| compound | symmetry | measured | theory | average volume per atom [Å^3/atom] |
|---|---|---|---|---|
| cuprite (cuprous oxide) | - | volume = 12.96 Å³/atom (diffraction) | r2SCAN | 12.8 |
| AlBN2 | Pmc21 | - | PBEsol | 8.0 |
| CdHfO3 | R3c | - | PBEsol | 12.6 |
| As$_2$In$_3$P | #25 | - | r2SCAN | 27.5 |
| α-sodium molybdate | - | volume = 13.50 Å³/atom (298 K, diffraction) | r²SCAN+rVV10 | 13.1 |
| Li9Sb2As | Cmcm | - | PBEsol | 18.3 |
| CVW | #31 | - | PET-OMAD-S (machine-learned potential) | 11.5 |
| FeMo | #221 | - | rSCAN | 13.7 |
| CGeSi$_2$ | #115 | - | PBE+D2 | 14.9 |
| sodium bismuth sulfide | #43 | - | PBE+D3(BJ) | 22.7 |
| Ga4TeSe2S | P2/m | - | PET-OMat-S+D3(BJ) (machine-learned potential) | 25.2 |
| HfMoAs2 | Imm2 | - | PET-OMAD-S (machine-learned potential) | 17.4 |
| GaInO$_3$ | #155 | GaInO3 (P63/mmc): volume = 11.42 Å³/atom (diffraction) | PBEsol | 11.2 |
| CdHgTe$_2$ | #156 | - | r2SCAN | 35.5 |
| CsRbF2 | P4/mmm | - | PBE+D3(BJ) | 25.6 |
| AsGa$_2$In$_2$P$_3$ | #42 | - | PBEsol | 23.3 |
| Ge$_2$SiSn | #115 | - | GFN1-xTB (tight binding) | 25.2 |
| ThGe2 | I41/amd | - | PBEsol | 22.2 |
| CdSe$_3$Te$_3$Zn$_5$ | #157 | - | PBEsol | 26.0 |
| rock-salt LaS | Fm-3m | volume = 25.08 Å³/atom (diffraction) | PET-OMAD-S (machine-learned potential) | 24.7 |
| AlAs$_3$In$_2$ | #6 | - | PET-OMat-S (machine-learned potential) | 27.4 |
| I$_6$PbSn | #146 | - | PET-OMAD-S+D3(BJ) (machine-learned potential) | 36.7 |
| S$_2$SnTa | #194 | volume = 20.49 Å³/atom (diffraction) | PBEsol | 20.4 |
| EuGe2-type calcium disilicide | - | volume = 22.25 Å³/atom (diffraction) | MACE-MPA-0 (machine-learned potential) | 21.2 |
| 2H-gallium phosphide | - | GaP (F-43m): volume = 20.24 Å³/atom (diffraction) | PBE | 20.8 |
| HfZr2TiS6O2 | C2 | - | WC | 21.3 |
| CsCl-type ruthenium aluminide | - | volume = 13.39 Å³/atom (diffraction) | PET-OMAD-S (machine-learned potential) | 13.2 |
| niobium diarsenide | #12 | volume = 18.01 Å³/atom (295 K, diffraction) | SevenNet-0 (machine-learned potential) | 18.5 |
| CaReS$_6$Sr$_2$ | #87 | - | PBE | 23.9 |
| Pb3C2Ge | P3m1 | - | PBE | 23.6 |
| NbSi$_4$Ta$_3$ | #25 | - | PBE | 16.1 |
| HfSSe | C2/m | - | r²SCAN+D3(BJ) | 23.7 |